First-principles data

In experiments on SnMnTl2Te4 (I-42m), the volume is 31.72 Å³/atom (175 K, diffraction). Calculations on SnMnTl2Te4 in I-42m, No. 121 with DFT-PBEsol yield a V/N of 30.4 Å^3/atom. With MS-PBEl, we obtain for Zr2SiC in P6_3/mmc, No. 194 (remark: doubtful: it includes the strain energy of another functional's geometry) a formation energy from the elements of -0.80 eV atom⁻¹. Calculations on Ga4AlMn3Co8 in Pm-3m, No. 221 with PBEsol+DMFT yield a highest long-lived on-site d-electron moment in the paramagnetic (PM) phase of 3.258 μ_B and a maximum instantaneous local moment of a d shell of 3.476 μ_B. With DFT-HSE06, we obtain for YMg2SbO6 in R3, No. 146 ([0001], [1-100] shear strain component = +3.6%) an average nearest-neighbor distance ⟨dNN⟩ of 2.016 angstrom, a smallest first-neighbour distance of magnesium of 2.010 angstrom and a maximum first-shell bond length around magnesium of 2.273 angstrom. With DFT-PBEsol, we obtain for CuAg2NiO4 in P2/m, No. 10 (under biaxial strain of +1% in the (001) plane) a net magnetic moment μ of 0.09 μB per atom. Calculations on AsOF in P21 with r2SCAN+D3(BJ) yield a direction-averaged hole mass mh (harmonic mean) of 1.909 m_e. With HSE06+D3, we obtain for SiCl4 in I-43m (on the lattice of SiBr4) an E_onset (α = 10 μm⁻¹) of 8.383 eV, a reflectivity R(λ = 589 nm) of 3.385 %, a real part of the complex refractive index at 589 nm of 1.451, a k (589 nm) of 0.000, a real part of the complex refractive index at 193 nm of 1.611 and a k (193 nm) of 0.000. Calculations on YTeF in P6_3/mmc, No. 194 (under uniaxial strain of +3.6% in the [11-20] direction) with SevenNet-0 (machine-learned potential) yield an E_strain of 4.612 meV atom⁻¹ and an applied uniaxial stress (σ > 0 for tension) of 1.686 GPa. Calculations on NbHfS2Te2 in P3m1, No. 156 with rVV10 yield a DOS near EF (about ±0.2 eV) of 0.642 states/eV per atom. Calculations on CuHfGe in P6_3/mmc, No. 194 with r2SCAN+rVV10 yield a formation energy from the elements of -0.50 eV atom⁻¹. With DFT-r2SCAN, we obtain for Co2ScO6 in P-31m (on the lattice of Co2BiO6) a DOS near EF (about ±0.2 eV) of 0.579 states/eV per atom, a spin polarization ratio near the Fermi energy of -100 % and a maximum site-projected spin moment of 0.780 μ_B. With PBEsol+D3(BJ), we obtain for AlAgSTe in C2, No. 5 (C2 ordering) an electron effective mass of 0.18 m_e. With SOGGA, we obtain for Al3Ga5P8 in Amm2, No. 38 (under uniaxial strain of -3% in the [001] direction) a V/N of 19.8 Å^3/atom. With DFT-PBEsol, we obtain for Pb4Sn3Se2Te5 in R3m an a of 4.439 angstrom, a unit cell dimension c of 76.11 angstrom, a crystal density of 7.596 g/cm^3 and an average nearest-neighbor distance ⟨dNN⟩ of 3.111 angstrom. Calculations on Al3RhMg2 in R-3m, No. 166 with DFT-HSE06 yield a calculated band gap of 0.00 eV. With DFT-PBEsol, we obtain for Tl2Li2SiS6 in Cc, No. 9 an electron effective mass of 0.31 m_e.